KNbO3 (Amm2) by LDA -> average volume per atom 12 Å³/atom; vs expt.: volume 12.94 Å³/atom (diffraction)
Na2HgSiSe4 (I-42m) by TASK -> directionally averaged hole effective mass (harmonic mean) 0.958 m_e